{"formula": "ordered W0.5Mo0.5Se2", "case": "2D sheet", "xc": "PBE", "electron affinity [eV]": 3.6}
{"formula": "Ga2AlN3", "sg": "P3m1", "case": "at 3 GPa", "measured": "Ga2AlN3 (alloy, P63mc): band gap 4.09 eV (film, photoluminescence peak)", "xc": "HSE06@PBE", "theoretical band gap [eV]": 3.6}
{"formula": "ordered Si0.125Ge0.875", "sg": "P-43m", "case": "-2% (110) biaxial strain", "xc": "r2SCAN", "lowest optical phonon at the zone centre (negative if imaginary) [cm⁻¹]": 78.30}
{"formula": "ordered Mg0.5Zn0.5O", "sg": "P3m1", "case": "under 6 GPa pressure", "xc": "vdW-DF-cx", "volume [Å³/atom]": 12}
{"formula": "Cu2Ga", "sg": "I4/mmm", "xc": "PET-MAD-S 1.6 (machine-learned potential)", "lowest optical phonon at the zone centre (negative if imaginary) [cm⁻¹]": 167.3}
{"formula": "CoO5Rb4Y", "sg": "Cmcm", "xc": "PBE+U", "largest spin moment on one atom [μB]": 2.970}
{"formula": "Sn2Si3", "sg": "C2/m", "xc": "PET-OMat-S (machine-learned potential)", "volume [Å³/atom]": 26}
{"formula": "La2O6PbZr", "sg": "R-3", "xc": "SevenNet-0 (machine-learned potential)", "lowest optical phonon at the zone centre (negative if imaginary) [cm⁻¹]": 72.28}
{"formula": "AgCl2Li", "sg": "R-3m", "case": "-3% uniaxial strain parallel to [0001]", "xc": "PET-MAD-S 1.6 (machine-learned potential)", "volume [Å³/atom]": 19}
{"formula": "As2GeS2Te2", "sg": "I-4m2", "xc": "LDA", "remark": "doubtful: it includes the strain energy of another functional's geometry", "formation energy [eV/atom]": 0.0}
{"formula": "MgGeN2", "sg": "R-3m", "case": "+1% biaxial strain in the (0001) plane", "measured": "unstrained MgGeN2 (Pna21): density 4.41 g/cm³ (X-ray density, X-ray powder diffraction)", "xc": "PBEsol", "lattice constant a [Å]": 2.994, "lattice constant c [Å]": 14.88, "density [g/cm³]": 5.387, "mean distance to the nearest neighbour [Å]": 2.091, "shortest distance from N to its first shell of neighbours [Å]": 2.052, "longest distance from N to its first shell of neighbours [Å]": 2.208}
{"formula": "Hf2N4RuZr", "sg": "Pmmm", "case": "-0.8% (001) biaxial strain", "xc": "r2SCAN", "volume [Å³/atom]": 11}
{"formula": "AuIrMo6", "sg": "Pm-3", "case": "+3% equibiaxial strain in (110), other strain components zero", "xc": "PET-OMAD-S (machine-learned potential)", "energy relative to the unstrained cell [meV/atom]": 45.86, "mean in-plane stress, positive in tension [GPa]": 14.97}
{"formula": "hexagonal tungsten mononitride", "sg": "P-6m2", "case": "+2.4% uniaxial strain parallel to [1-100]", "measured": "unstrained WN (hexagonal, P-6m2): density 15940 kg/m³, or 15.94 g/cm³; unstrained WN (simple hexagonal, P-6m2): a = 2.893, c = 2.826 Å (298 K)", "xc": "PBE", "lattice constant a [Å]": 2.917, "lattice constant c [Å]": 2.890, "density [g/cm³]": 15.64, "mean distance to the nearest neighbour [Å]": 2.204, "shortest distance from N to its first shell of neighbours [Å]": 2.204, "longest distance from N to its first shell of neighbours [Å]": 2.225}
{"formula": "ordered Ge0.375Sn0.375Si0.25", "sg": "Cm", "case": "under 1.5 GPa pressure", "xc": "vdW-DF2", "density of states at the Fermi level [states/eV per atom]": 0.060}
{"formula": "Heusler AuCuZn2", "measured": "volume 14.38 Å³/atom (diffraction)", "xc": "PBE", "volume [Å³/atom]": 15}
{"formula": "Ti2ZrCN2", "sg": "P3m1", "case": "+2% uniaxial strain along [1-100], other dimensions held", "xc": "PET-OMat-S (machine-learned potential)", "energy relative to the unstrained cell [meV/atom]": 5.854, "uniaxial stress, positive in tension [GPa]": 8.516}
{"formula": "AgLuO12Ta4", "sg": "P-1", "xc": "PBEsol", "electron effective mass [m_e]": 1.49}
{"formula": "WMo3Se8", "sg": "P-6m2", "xc": "PBE+D3(BJ)", "lowest optical phonon at the zone centre (negative if imaginary) [cm⁻¹]": 19.58, "mean electronic relative permittivity": 14.02, "long-wavelength refractive index (mean over directions)": 3.744}
{"formula": "W3VS7Se", "sg": "P3m1", "case": "+2.4% biaxial strain in the (0001) plane, other dimensions held", "xc": "PBE+D3(BJ)", "mean distance to the nearest neighbour [Å]": 2.420, "shortest distance from S to its first shell of neighbours [Å]": 2.371, "longest distance from S to its first shell of neighbours [Å]": 2.427}
{"formula": "ordered GaP0.8As0.2", "sg": "R3m", "case": "-1.6% uniaxial strain parallel to [1-100]", "xc": "SevenNet-l3i5 (machine-learned potential)", "volume [Å³/atom]": 21}
{"formula": "ordered Hf0.2Zr0.8O2", "sg": "I4/m", "case": "+1.5% equibiaxial strain in (001), other strain components zero", "xc": "PBEsol", "mean distance to the nearest neighbour [Å]": 2.205, "shortest distance from O to its first shell of neighbours [Å]": 2.200, "longest distance from O to its first shell of neighbours [Å]": 2.218}
{"formula": "molybdic anhydride-II", "xc": "PET-OMAD-S (machine-learned potential)", "remark": "doubtful: it includes the strain energy of another functional's geometry", "energy relative to the P21/c structure [meV/atom]": 41.18}
{"formula": "C2Ge2HfSi3", "sg": "P3m1", "case": "under 16 GPa pressure", "xc": "PBE", "lattice constant a [Å]": 3.010, "lattice constant c [Å]": 13.83, "density [g/cm³]": 6.610, "mean distance to the nearest neighbour [Å]": 2.083, "shortest distance from Ge to its first shell of neighbours [Å]": 2.343, "longest distance from Ge to its first shell of neighbours [Å]": 2.591}